Simulation summary

Cu2PbGeSe4 (space group I-4, No. 82), under biaxial strain of -1.5% in the (001) plane; GGA-PBE; cell volume per atom: 26 Å^3/atom
GeC4 (space group R3m, No. 160); GFN1-xTB (tight binding); cell volume per atom: 8 Å^3/atom
RuNi2Si6 (space group P-3m1, No. 164); r2SCAN meta-GGA; cell volume per atom: 14 Å^3/atom
LiLaCdP2 (space group Pmmm, No. 47); GGA-PBEsol; cell volume per atom: 19 Å^3/atom
Al4C2Si (space group R3m, No. 160); PET-MAD-S 1.6 (machine-learned potential) (remark: doubtful: it relaxed to a cell whose proportions differ from the given one's by over 8%); cell volume per atom: 14 Å^3/atom
Na3BiO4 (space group I-42m); DFT-LDA; cell volume per atom: 16 Å^3/atom [experimental value: Na3BiO4 (P2/c): volume = 13.08 Å³/atom (diffraction)]
Rb4IrAuC4 (space group P-3m1, No. 164); optB88-vdW; cell volume per atom: 26 Å^3/atom
ordered Ge0.125Si0.875 (space group Pmm2, No. 25); GFN1-xTB (tight binding); cell volume per atom: 22 Å^3/atom
ScBAl2N4 (space group P3m1, No. 156); DFT-LDA; cell volume per atom: 10 Å^3/atom
La2YCu3O6 (space group C2/m, No. 12); MACE-MPA-0+D3(BJ) (machine-learned potential); cell volume per atom: 17 Å^3/atom
high tridymite (SiO2); GGA-PBE; cell volume per atom: 17 Å^3/atom [experimental value: volume = 15.23 Å³/atom (diffraction)]
Cu6FeGeS8 (space group F-43m, No. 216), at 20 gigapascals; PET-OMat-S (machine-learned potential); cell volume per atom: 15 Å^3/atom